Computed values

| crystal | space group | system | functional | remark | result | experiment |
|---|---|---|---|---|---|---|
| HfZrTaSe<sub>6</sub> | #8 | - | PBE+D3(BJ) | - | formation energy per atom -1.1 eV per atom | - |
| InAlO3 | R32 | N substituting for O (4-fold site), 16.7% N | GGA-PBE | - | lattice parameter a 5.311 Å; c 13.73 Å; average bond length at the dopant site (4 nearest neighbors) 2.085 Å; relative variation of the volume per atom 1.839 % | - |
| Cs<sub>2</sub>CuF<sub>6</sub> | #225 | V<sub>Cs</sub><sup>×</sup>, 36-site supercell | GGA-PBEsol | - | average outward displacement of the defect's nearest neighbors 0.089 Å; largest host-atom relaxation distance 0.102 Å | - |
| WRu<sub>3</sub>O<sub>8</sub> | #47 | - | optB86b-vdW | - | DOS within ~0.4 eV of E<sub>F</sub> 0.752 states/eV per atom | - |
| ordered K<sub>1.5</sub>Na<sub>1.5</sub>BS<sub>3</sub> | #2 | Sb<sub>S</sub> (site 2 of 3), 1 out of 12 | GGA-PBEsol | - | total spin magnetic moment of the cell 1 μ_B; max. atomic spin moment m<sub>s</sub> 0.287 μ_B | - |
| MgZnO2 | R-3m | (10-10) surface, 3.5 Å film | GGA-PBEsol | - | mean distance to the closest neighbouring atom 1.982 Å; slab thickness d between the centres of the outermost atoms 2.305 Å; minimum nearest-neighbour distance 1.964 Å | - |
| (111)-oriented C surface | #227 | H-passivated thin film, t = 18.6 Å | GGA-PBE | - | computed VBM–CBM gap 2.6 eV | bulk C (diamond, Fd-3m): band gap = 5.5 eV |
| B1 LiCl | - | V<sub>Cl</sub><sup>×</sup>, 32-atom cell, Li-rich growth conditions | PBEsol+D3(BJ) | doubtful: it includes the strain energy of another functional's geometry | formation energy E<sub>f</sub> 1.0 eV | - |
| In5P2As2Sb | Imm2 | (100) surface, 6.6 Å film | GGA-PBE | - | mean distance to the closest neighbouring atom 2.628 Å; slab thickness d between the centres of the outermost atoms 5.280 Å; minimum nearest-neighbour distance 2.549 Å | - |
| (11-20)-oriented ordered Cd<sub>0.5</sub>Hg<sub>0.5</sub>S<sub>0.5</sub>Se<sub>0.5</sub> surface | #156 | thickness t = 6.5 Å | HSEsol | - | electron affinity 4.2 eV | - |
| CoPt<sub>2</sub>Ni<sub>3</sub> | - | slab model of the (100) surface, approximately 13 Å thick, indexed in the ordered unit cell, with Pd on the outermost Pt sites | PBE+rVV10L | - | work function Φ 5.0 eV | - |
| PdNi | #166 | Co<sub>Ni</sub>, 25% Co doping | GGA-PBEsol | - | DOS within ~0.4 eV of E<sub>F</sub> 1.404 states/eV per atom; electron spin polarization in an energy window around E<sub>F</sub> -65.05 %; total spin magnetic moment of the cell 5.381 μ_B; max. atomic spin moment m<sub>s</sub> 1.962 μ_B | - |
| α-MgCl<sub>2</sub> | #166 | isolated sheet, 4-layer slab | PBE+D3(BJ) | - | E<sub>vac</sub> − E<sub>VBM</sub> 8.1 eV | - |
| ScPO<sub>4</sub> | #82 | - | GGA-PBEsol | - | lattice parameter a 5.683 Å; c 8.041 Å; mass per unit volume 1.789 g/cm3; mean distance to the closest neighbouring atom 1.606 Å; mean separation ⟨d⟩ between scandium and its 4 closest neighbors 1.945 Å | ScPO4 (tetragonal, I41/amd): density = 3.7 g/cm³ |
| Fe3Ni | Cmmm | (010) surface, 3.9 Å film | GGA-PBEsol | - | max. atomic spin moment m<sub>s</sub> 2.729 μ_B | - |
| (100)-oriented Cu<sub>3</sub>Se<sub>2</sub> surface | #113 | thickness t = 12.5 Å | GGA-PBE | doubtful: it includes the strain energy of another functional's geometry | surface energy γ 1.1 J/m2 | - |
| TiNbN2 | Pmm2 | C substituting for N (next to 4 Nb and 2 Ti), 6.25% C | GGA-PBE | - | DOS within ~0.4 eV of E<sub>F</sub> 0.605 states/eV per atom | - |
| 2H-GaS | - | isolated sheet, thickness 1 layer | DFT-LDA | doubtful | harmonic mean of the directional hole effective masses 3.432 m_0 | - |
| Y<sub>2</sub>Ni<sub>2</sub>SiTe | #160 | - | PET-OMat-S+D3(BJ) (machine-learned potential) | - | polycrystalline shear modulus in the Voigt-Reuss-Hill approximation 54.84 GPa; Young's modulus (Voigt–Reuss–Hill average) 139.2 GPa; elastic stiffness coefficient c<sub>11</sub> 170.8 GPa; elastic stiffness coefficient c<sub>12</sub> 60.70 GPa; elastic stiffness coefficient c<sub>13</sub> 72.73 GPa; elastic stiffness coefficient c<sub>33</sub> 149.1 GPa | - |
| GaAlNAs | P3m1 | (11-20) surface, 7.0 Å film | GGA-PBEsol | - | electron affinity 4.0 eV | - |
| (100)-oriented ordered Hf<sub>0.5</sub>Zr<sub>0.5</sub>O<sub>2</sub> surface | #119 | thickness t = 6.0 Å | GGA-PBE | - | computed smallest valence-to-conduction band gap at the same k-point 3.944 eV | - |
| KNa<sub>2</sub>TaNb<sub>2</sub>O<sub>9</sub> | #6 | - | r²SCAN | - | mass per unit volume 5.252 g/cm3; mean distance to the closest neighbouring atom 2.044 Å; lattice parameter a 5.662 Å; b-axis lattice constant 3.942 Å; c 8.867 Å; β (conventional cell) 107.8 deg | - |
| (110)-oriented RuAl<sub>2</sub> surface | #139 | thickness t = 13.4 Å | PET-MAD-S 1.6 (machine-learned potential) | - | surface energy γ 1.9 J/m2 | - |
| ordered Ca<sub>0.5</sub>Sr<sub>0.5</sub>F<sub>2</sub> | #166 | - | HSE06@PBE | - | computed smallest valence-to-conduction band gap at the same k-point 9.311 eV | - |